Computed values

- tetragonal Cu2Pd2SrSi4 (P42mc, #105): r²SCAN heat of formation -0.3 eV/atom
- tetragonal LuOI (lutetium oxide iodide) (P4/nmm, #129): HSE total magnetic moment per atom 0.0 μB per atom
- monoclinic AuCsClF2 (C2/m, #12): r2SCAN+rVV10 atomic volume 25 Å^3/atom
- hexagonal CuTiSi (P-62m, #189): r²SCAN volumetric mass density 5.65 g cm⁻³, E_compound − E_competing phases 25 meV/atom, E_coh 4.96 eV/atom, electronic density of states at the Fermi level N(EF) 0.26 per eV per atom
- cubic NiRb2Br6 (Fm-3m, #225): PBEsol, Reuss's bound at 300 K PBEsol Reuss bulk modulus KR at room temperature 10.3 GPa
- rhombohedral CrAlCl6 (R3, #146): r2SCAN+U+rVV10 volumetric mass density 2.74 g cm⁻³, E_compound − E_competing phases -3 meV/atom
- monoclinic MnTlF4 (C2/c, #15): r2SCAN+U fit to orders, mean field mean-field Curie temperature from energy mapping 71 K
- hexagonal Re2Li2CN2 (P63/mmc, #194): r²SCAN total magnetic moment per atom 0.0 μB per atom
- trigonal SnCu3I6 (P312, #149): r2SCAN+rVV10 heat of formation -0.3 eV/atom
- Mn4NBr5 (P-1): r2SCAN+U+rVV10 total magnetic moment per atom 0.0 μB per atom
- Ti5W4Os3Cu6 (P4mm): GGA-PBE volumetric mass density 12.33 g cm⁻³, E_compound − E_competing phases 31 meV/atom, E_coh 6.16 eV/atom, electronic density of states at the Fermi level N(EF) 0.43 per eV per atom
- hexagonal NiCN2 (nickel cyanamide) (P63/mmc, #194): mBJ calculated difference between the lowest direct gap and the fundamental band gap in mBJ 0.21 eV
- monoclinic TbCsS2 (C2/c, #15): r²SCAN (remark: 4f levels left out) calculated minimum vertical gap between the valence and conduction bands 3.34 eV
- tetragonal CuSO4 (cupric sulfate) (P4/n, #85), double counting: following, kelvin: 600: PBEsol+DMFT at 600 K smaller of the magnetic-ion shares of the valence and conduction band edge states in DMFT, taken as 0 when no gap exists or a wide band sets it 46 %
- orthorhombic Ni2CoV (Cmcm, #63), treated as non-magnetic: r²SCAN B0 252 GPa
- monoclinic Mn3(BO3)2 (manganese orthoborate) (C2/m, #12), double counting: following, kelvin: 600: PBEsol+DMFT at 600 K, paramagnetic DMFT band gap in the paramagnetic phase 4.2 eV, maximum persistent local magnetic moment along one axis in the paramagnetic state (DMFT) 4.9 μB, highest DMFT-calculated instantaneous local moment along the quantization axis 4.88 μB
- hexagonal NiSe (P63/mmc): PBE, unrelaxed PBE average altermagnetic splitting 0.000 eV, maximal altermagnetic spin-splitting energy at the GGA-PBE level 0.00 eV, degree of spin polarisation of a current flowing in the optimum direction at the PBE level 0.0 %, highest magnetic moment on any atomic site at the PBE level 0.00 μB
- orthorhombic Sn2InNa (P212121, #19): mBJ calculated difference between the lowest direct gap and the fundamental band gap in mBJ 0.22 eV
- andreyivanovite (FeCrP), treated as non-magnetic: r²SCAN volumetric mass density 7.17 g cm⁻³, E_coh 4.12 eV/atom, electronic density of states at the Fermi level N(EF) 1.26 per eV per atom
- trigonal PaOF3 (P3, #143): HSE calculated E_gap 5.0 eV
- YPtGe (P-6m2): r²SCAN volumetric mass density 9.99 g cm⁻³, E_compound − E_competing phases 46 meV/atom, E_coh 5.75 eV/atom, electronic density of states at the Fermi level N(EF) 0.47 per eV per atom
- α-BIBO: QSGW calculated E_gap 7.7 eV [experiment: band gap = 4.55 eV (single crystal)]
- tetragonal SnCl2 (tin dichloride) (I-4, #82): r2SCAN+rVV10 volumetric mass density 2.90 g cm⁻³, E_coh 3.17 eV/atom [experiment: SnCl2 (Pnma): density = 3.9 g/cm³ (298 K), cohesive energy = 3.13 eV per atom (heats of formation)]
- orthorhombic Pt3MnO6 (Cmmm, #65): r²SCAN atomic volume 11 Å^3/atom
- hexagonal CoWP2 (P63/mmc, #194): r²SCAN volumetric mass density 9.68 g cm⁻³, E_compound − E_competing phases -33 meV/atom, E_coh 5.37 eV/atom, electronic density of states at the Fermi level N(EF) 0.47 per eV per atom
- tetragonal Bi2PrO4Br (P4/mmm, #123): r2SCAN+rVV10 (remark: 4f moments left out) total magnetic moment per atom 0.0 μB per atom
- monoclinic MoNBr (C2/m, #12): r²SCAN total magnetic moment per atom 0.0 μB per atom
- orthorhombic ZnPb2F6 (Aea2, #41): HSE calculated minimum vertical gap between the valence and conduction bands 6.03 eV, volumetric mass density 7.33 g cm⁻³, E_compound − E_competing phases 12 meV/atom
- tetragonal Cr2Mn2Sr4O11 (I4mm, #107): r²SCAN volumetric mass density 5.40 g cm⁻³, E_coh 5.38 eV/atom, electronic density of states at the Fermi level N(EF) 0.17 per eV per atom
- rhombohedral Be14Cu3Zr2 (R-3m, #166): r²SCAN atomic volume 10 Å^3/atom
- tetragonal BiZrLu (I4/mmm, #139): r²SCAN volumetric mass density 10.28 g cm⁻³, E_coh 4.66 eV/atom, electronic density of states at the Fermi level N(EF) 0.89 per eV per atom
- rhombohedral B6As (boron subarsenide) (R-3m, #166): HSE calculated minimum vertical gap between the valence and conduction bands 3.58 eV [experiment: B6As (R-3m): smallest direct gap = 3.46 eV (film, room-temperature spectroscopic ellipsometry)]